beta-KBiS2
functional: HSE06@PBE
calculated band gap: 2.09 eV
observed: optical gap 1.55 eV (at room temperature, by diffuse reflectance, on a powder)

orthorhombic cobalt copper gallium arsenide CoCuGaAs(010) surface (space group Pmn2_1), 17.3 Å film
functional: GGA-PBE
calculated band gap: 0.00 eV

diamond-cubic Ge(001) surface, 12.8 Å film, hydrogen-capped
functional: GGA-PBEsol
calculated band gap: 0.87 eV

triclinic ordered InGa0.5Al0.5Se2S (space group P1)
functional: GGA-PBE
calculated band gap: 0.00 eV

rock-salt ScBi (space group Fm-3m), (001) surface, 5.9 Å film
functional: GGA-PBEsol
calculated band gap: 0.00 eV

tetragonal ordered TiNiSi0.5Ge0.5 (space group P-4m2)
functional: r2SCAN+rVV10
calculated band gap: 0.80 eV

cubic ordered Cs0.25Rb1.75O (space group P-43m)
functional: HSE06@PBE
calculated band gap: 2.94 eV

tetragonal lithium silver fluoride LiAgF2 (space group P4/mmm)
functional: GGA-PBEsol
calculated band gap: 0.71 eV

CoCuO4 (space group Cmmm), (100) surface, 12.1 Å film
functional: GGA-PBEsol
calculated band gap: 0.00 eV

L11 PtCu
functional: vdW-DF-C09
calculated band gap: 0.00 eV

orthorhombic NaNO2(010) surface (space group Imm2), 13.5 Å film
functional: HSE06@PBE
calculated band gap: 3.85 eV
observed: bulk NaNO2 (Imm2): optical gap 3.22 eV (77 K, optical absorption onset)

trigonal aluminum oxide Al2O3(0001) surface (space group P3_121), 5.5 Å film
functional: HSE06@PBE
calculated band gap: 5.26 eV
observed: bulk Al2O3 (α, R-3c): band gap 8.8 eV (300 K)

α-Ga2O3 (space group R-3c)
functional: HSE06@PBE
calculated band gap: 4.43 eV
observed: band gap 5.1 eV (α, corundum)

monoclinic As2Se3 (space group C2/m), 2D slab, 2 layers
functional: DFT-LDA
calculated band gap: 0.67 eV
observed: bulk As2Se3 (amorphous): optical gap 1.77 eV

tetragonal scandium gallium aluminum nitride ScGaAlN3 (space group I4mm)
functional: DFT-LDA
calculated band gap: 0.68 eV

ZrO2 (space group P42/nmc), (101) surface, 14.7 Å film
functional: GGA-PBEsol
calculated band gap: 3.61 eV
observed: bulk ZrO2 (tetragonal, P42/nmc): band gap 5.8 eV

rock-salt LiCl
functional: PBEsol+D3
calculated band gap: 6.14 eV
observed: band gap 9.4 eV (rock salt, mostly low-temperature values)

clausthalite (PbSe)
functional: HSE06@PBE
calculated band gap: 0.69 eV
observed: band gap 0.26 eV (rocksalt, direct)

orthorhombic CsCNS(100) surface (space group Pnma), 11.9 Å film
functional: GGA-PBEsol
calculated band gap: 4.27 eV

natrite (Na2CO3)
functional: r²SCAN
calculated band gap: 4.84 eV

trigonal ordered Mg0.5Zn0.5O(11-20) surface (space group P3m1), 4.9 Å film
functional: HSE
calculated band gap: 3.76 eV
observed: Mg0.5Zn0.5O (alloy, P63mc): band gap 4.5 eV (film)

Ga3Al3As2PSb3 (space group P31m), (10-10) surface, 12.5 Å film
functional: HSE06@PBE
calculated band gap: 1.14 eV

W2MoO9 (space group Cmmm)
functional: GGA-PBE
calculated band gap: 0.15 eV

hexagonal ordered W0.5Mo0.5S2 (space group P-6m2)
functional: HSE
calculated band gap: 1.34 eV
observed: W0.5Mo0.5S2 (alloy, P63/mmc): band gap 1.4 eV (photoluminescence at ambient conditions)